When NiCuSb2 (space group P-3m1) is calculated with DFT-PBEsol, the lattice constant a is 4.044 Å and the lattice constant c is 5.049 Å. Experiment gives it a = 4.051, c = 5.138 Å (diffraction).

When a C atom (bonded to 3 H and Si; one of 3 alike) of intact adsorbed SiMe3(OMe) on bare (100) face of TiN (surface coverage 0.86 nm⁻²) is calculated with r2SCAN on r2SCAN+rVV10 geometries (remark: the hole is probably overscreened in this small cell), the Bader charge of C (with the core hole, counting its charge) is -1.50 e and the adsorbate's gain of Bader electrons with the core hole (which overstates the charge transfer) is 0.53.

When oxygen interstitial (O_i) in amorphous In-Ga oxide with In:Ga = 1:5 (defect charge state -1, O forming 1.87, 1.94 and 2.00 Å bonds with Ga) is calculated with DFT-r2SCAN (remark: a learned potential made the glass; a lower form of another sort isn't counted), the Bader charge of that O is -1.32 e.

We ran a collision-limit estimate on CCSD(T)//PBE0-D3(BJ) with Lindemann falloff on the gas-phase reaction Pt(CH3)3Cp → Pt(CH3)2Cp + CH3 (remark: not checked against measurements) and found that its log10 of an upper bound on the rate constant in s⁻¹ (300 °C, in 100 Pa of N2) is -2.0.

When a Ga atom (bonded to 4 O; 2.32 Å from the defect) at interstitial H (charge +1; as a hydroxyl; nearest metals Ga at 2.3 Å, Zn at 2.5 Å, Zn at 2.6 Å, Ga at 2.6 Å and Zn at 2.8 Å) in amorphous InGaZnO4 (cooled at 270 K/ps) is calculated with DFT-r2SCAN (remark: not checked against measurements; a learned potential made the glass; includes a lasting rearrangement of the glass; without the cell's charged background, about 0.2 eV higher per unit of positive charge; with the core hole its sign may differ), the initial-state Ga 1s binding-energy shift (relative to its element's mean in the defect-free film) is 0.34 eV and the initial-state Ga 1s binding-energy shift (relative to the same atom without the defect) is 0.27 eV.

We ran DFT-r2SCAN on the substitutional-interstitial Ti-N pair (Ti on the Al site) in Al (space group Fm3̄m) (cell with 108 lattice sites, defect–defect distance 4.34 Å, 1 bridging host atom, N 4-fold coordinated to Al) (remark: not checked against measurements; the interaction reaches far, so further shells and periodic images may matter) and found that its binding energy (positive if they attract) is 0.133 eV.

We ran HISS on near-interface oxygen vacancy in a-SiO₂/a-InGaZnO₄ (3.3 Å into the amorphous InGaZnO4 from interface 1, total charge +2, reaction: H in the O vacancy + H on a nearby anion → the vacancy + H2) (remark: one path at one site in one model; not checked against measurements) and found that its forward barrier is 1.52 eV, its reverse barrier is 0.38 eV and its reaction energy (final less initial state) is 1.14 eV.

We ran RPBE ΔSCF on r2SCAN+rVV10 geometries on an O atom (bonded to H and C, and to Al of the surface) of intact adsorbed iPrOH on bare NiAl(110) (coverage 1.08 per nm²) (remark: not checked against measurements) and found that its core-level O 1s binding-energy shift (relative to O bonded to H and C in gaseous iPrOH, after adding the adsorbate-free surface's work function) is -0.25 eV.

We ran r2SCAN+rVV10 on a free-standing (010) slab of polar orthorhombic (Pca21) ZrO₂ with 8 cation layers (polar axis along c, clean surfaces) (remark: not checked against measurements) and found that its effective coordination number in cation layer 1 (counted from the surface, mean of both faces) is 5.4, its effective coordination number in cation layer 2 (counted from the surface, mean of both faces) is 6.8, its effective coordination number in cation layer 3 (counted from the surface, mean of both faces) is 6.8 and its effective coordination number in cation layer 4 (counted from the surface, mean of both faces) is 6.8.

We ran r2SCAN ΔSCF on Si on Hf's site next to interstitial N in monoclinic HfO2 (space group P21/c) (charge -1, on the O site with 4 Hf at 2.14 to 2.25 Å, atom: Si with 3 O at 1.65 to 1.70 Å and 1 N at 1.76 Å, part of the defect) (remark: such values missed their lab check; the frozen core may make Si's shifts 10 to 20% too large) and found that its core-level Si 2p binding-energy shift (relative to Si on Hf's site at charge 0) is -0.83 eV, its initial-state part of the Si 2p shift (relative to Si on Hf's site at charge 0) is -0.70 eV and its final-state (screening) part of the Si 2p shift (relative to Si on Hf's site at charge 0) is -0.13 eV.

When m-phase HfO₂ (P21/c) containing aluminum at 6.25% and tantalum at 6.25% of all cations (zero stress, one Hf₂₈Al₂Ta₂O₆₄ special quasirandom structure (SQS)) is calculated with r2SCAN+rVV10, the monoclinic angle is 99.0 degrees and the volume per cation site is 33.80 Å³.

We ran HSE06 (relaxed in HSE06) on a substitutional fluorine impurity (F_O) in amorphous In-Ga-Zn-O of composition In:Ga:Zn = 1:3:2 (original O-site coordination: 1 Ga + 3 Zn at 1.89, 1.99, 1.99 and 2.00 Å, respectively) (remark: a learned potential made the glass; not checked against measurements; one site in one model) and found that its reaction energy of filling the O vacancy (negative if favourable) (from ½F2, charge 0 when empty and +1 when filled, Fermi level at the conduction band minimum) is -4.37 eV and its reaction energy of filling the O vacancy (negative if favourable) (from ½F2, charge +2 when empty and +1 when filled, Fermi level at the conduction band minimum) is -4.02 eV.